Computed values

- zircon-type hafnium silicate: DD-PBE0 theoretical direct band gap 8.440 eV
- ZnSc2SnN4 (Pm): GW (G0W0@PBE) theoretical direct band gap 1.695 eV
- trigonal GaBiTeO$_{6}$ (P312): r²SCAN theoretical direct band gap 2.995 eV [lab value: band gap = 3.49 eV (298 K, UV-vis diffuse reflectance)]
- rhombohedral carbonyl sulfide (R3m), (10-10) plane strained biaxially by +2%: HSE06+D3 theoretical direct band gap 6.420 eV
- rhombohedral Pb$_{2}$Cd$_{3}$Se$_{4}$Te (R3m): HSE06 theoretical direct band gap 0.981 eV, directionally averaged hole effective mass (harmonic mean) 0.352 m₀
- chalcopyrite silver aluminum selenide: r2SCAN+D4 theoretical direct band gap 1.772 eV [lab value: band gap = 2.7 eV (powder, diffuse reflectance)]
- orthorhombic zinc metasilicate (Ibam), [001] axis strained uniaxially by +1%: DD-r2SCANH theoretical direct band gap 7.913 eV
- triclinic ordered TiPtS$_{3}$Te$_{0.5}$Se$_{0.5}$ (P1): r2SCAN+D3(BJ) theoretical direct band gap 0.712 eV